compound & symmetry & system & method & remark & result & lab value \\
\hline
strontium copper oxide (SrCu$_{2}$O$_{2}$) & I4$_{1}$/amd, no. 141 & -2% uniaxial deformation along [001] & rigid-ion Morse (force field) & doubtful: it relaxed to a cell whose proportions differ from the given one's by over 8% & volume 14 Å³ per atom & - \\
Ga$_{3}$In$_{2}$P$_{3}$As$_{2}$ & R3m, no. 160 & (11$\bar{2}$0) biaxial strain, ε$_{∥}$ = +1.5%, ε$_{⊥}$ = 0 & r2SCAN & without LO-TO splitting & highest zone-center phonon 354 cm⁻¹ & - \\
ZnMgC$_{4}$N$_{4}$S$_{4}$ & I$\bar{4}$, no. 82 & - & LDA & doubtful: it relaxed to a cell whose proportions differ from the given one's by over 8% & hole mass (harmonic mean over directions) 8.231 m_e & - \\
strontium manganese antimonide (SrMn$_{2}$Sb$_{2}$) & I4/mmm, no. 139 & under 0.5 GPa & HSE06 & - & calculated band gap 0.6 eV & - \\
intermetallic TiV$_{2}$Au & F$\bar{4}$3m, no. 216 & - & HSE06 & - & calculated band gap 0.0 eV & - \\
LiNbO3-type magnesium metatitanate & - & - & rigid-ion Morse (force field) & without LO-TO splitting & highest zone-center phonon 822 cm⁻¹ & MgTiO3 (R-3): highest zone-centre phonon = 714 cm⁻¹ (powder, 293 K, Raman spectroscopy) \\
intermetallic MgMoRh$_{2}$ & P4/mmm, no. 123 & - & r2SCAN & - & elastic constant C33 218.2 GPa; elastic constant C44 120.3 GPa; Poisson's ratio (Hill average) 0.270; longitudinal speed of sound in a polycrystal 5.777 km/s; transverse speed of sound in a polycrystal 3.243 km/s; elastic Debye temperature 438.7 K & - \\
β-platinum diiodide & - & - & WC & - & calculated band gap 1.1 eV & - \\
Li5Ni & P-62m & - & PBEsol+DMFT & - & largest lasting moment of a d shell in the paramagnet 0.113 μB; largest instantaneous moment of a d shell 0.903 μB; mass enhancement of the quasiparticles 1.225 & - \\
intermetallic ScCuNiSn & F$\bar{4}$3m, no. 216 & - & RPA@r²SCAN & - & formation energy -0.5 eV per atom & - \\
TiNi2Si2 & I4/mmm & - & r2SCAN & - & volume 13 Å³ per atom & - \\
intermetallic Cr$_{2}$Ni$_{5}$Pt & I4/mmm, no. 139 & - & MACE-MPA-0 (machine-learned potential) & - & volume 12 Å³ per atom & - \\